DFT results

Calculations on BaRhSbO6 (P312) with PBEsol (remark: without LO-TO splitting) yield a highest-frequency Γ mode without LO–TO splitting of 636 1/cm. With SevenNet-l3i5 (machine-learned potential), we obtain for BaSi2 (barium disilicide) (No. 212) (+1.5% uniaxial deformation along [001]) (remark: without LO-TO splitting) a highest-frequency Γ mode without LO–TO splitting of 236 1/cm. In experiments on BaSi2 (orthorhombic, Pnma), the highest zone-centre phonon is 486 cm⁻¹ (film, Raman microscopy). With r²SCAN, we obtain for A15 trichromium silicide (remark: without LO-TO splitting) a highest-frequency Γ mode without LO–TO splitting of 429 1/cm. With HSE06, we obtain for SrLi2O2 (strontium lithium oxide) (No. 141) (remark: without LO-TO splitting) a highest-frequency Γ mode without LO–TO splitting of 770 1/cm. Calculations on chalcopyrite copper aluminum ditelluride (biaxial ε_∥ = +1.5%, (100) plane) with MACE-MPA-0+D3(BJ) (machine-learned potential) (remark: without LO-TO splitting) yield a highest-frequency Γ mode without LO–TO splitting of 307 1/cm. Calculations on P2Te5 (No. 12) with rVV10 (remark: without LO-TO splitting) yield a highest-frequency Γ mode without LO–TO splitting of 266 1/cm. With PBEsol, we obtain for InHCl (I4/mmm) (remark: without LO-TO splitting) a highest-frequency Γ mode without LO–TO splitting of 4104 1/cm. Calculations on BiLa2O2PPd2 (No. 99) with PBEsol (remark: without LO-TO splitting) yield a highest-frequency Γ mode without LO–TO splitting of 381 1/cm.